First-principles data

r²SCAN predicts that triclinic CsHSeO3 (P-1, #2) has an atomic volume of 17.9 Å^3/atom. r²SCAN gives tetragonal Fe2CoRh9 (P4/mmm, #123) an atomic volume of 13.4 Å^3/atom. r2SCAN+rVV10 gives orthorhombic NaPbIn2Br5 (Cmc2_1, #36) an atomic volume of 32.4 Å^3/atom. r²SCAN predicts that monoclinic Ca2PdInO6 (P2_1/c, #14) has an atomic volume of 12.2 Å^3/atom. r²SCAN predicts that GdTbZn2As2O2 (P4mm) has an atomic volume of 17.4 Å^3/atom. r2SCAN+rVV10 gives orthorhombic NaU2O2Br6 (Immm, #71) an atomic volume of 28.8 Å^3/atom. r2SCAN+rVV10 gives monoclinic K2DyTmS4 (P2/m, #10) an atomic volume of 25.0 Å^3/atom. r²SCAN predicts that tetragonal Zr2TaFe (P4mm, #99) has an atomic volume of 18.6 Å^3/atom. r2SCAN+U+rVV10 predicts that alpha-CrF4 has an atomic volume of 11.9 Å^3/atom. Experimentally, CrF4 (C2/c) has a volume of 12.42 Å³/atom (diffraction). r²SCAN predicts that Rb2CrH5 (P4/mmm) has an atomic volume of 18.1 Å^3/atom. r²SCAN gives cubic MgZrRhZn (F-43m, #216) an atomic volume of 16.8 Å^3/atom. r2SCAN+U predicts that trigonal Ag2NiO3 (P-3m1, #164) has an atomic volume of 11.2 Å^3/atom. r2SCAN+U gives orthorhombic Na2PbNiF8 (Cmmm, #65) an atomic volume of 13.9 Å^3/atom. r²SCAN predicts that cubic YMgPdIn (F-43m, #216) has an atomic volume of 21.3 Å^3/atom. r²SCAN gives YScPtCu (Amm2) an atomic volume of 20.0 Å^3/atom. r2SCAN+rVV10 gives CsK2Pb2Br7 (Imm2) an atomic volume of 38.3 Å^3/atom. r²SCAN gives orthorhombic Mg5Zn6Al (Immm, #71) an atomic volume of 17.0 Å^3/atom. r²SCAN gives CaRuPtSi2 (I-4m2) an atomic volume of 16.9 Å^3/atom. r2SCAN+rVV10 predicts that Pb2GeBr6 (P-31m) has an atomic volume of 33.3 Å^3/atom. r²SCAN gives orthorhombic Zr2RhPd (Amm2, #38) an atomic volume of 18.5 Å^3/atom. r²SCAN gives monoclinic ScHf2TaC4 (P2/m, #10) an atomic volume of 12.1 Å^3/atom. r²SCAN predicts that orthorhombic Pd2PtZn2 (Cmmm, #65) has an atomic volume of 14.7 Å^3/atom. r²SCAN predicts that orthorhombic Y2Zn5Sn (Cmcm, #63) has an atomic volume of 19.4 Å^3/atom. r²SCAN predicts that K2PdF8 (C2/m) has an atomic volume of 17.6 Å^3/atom.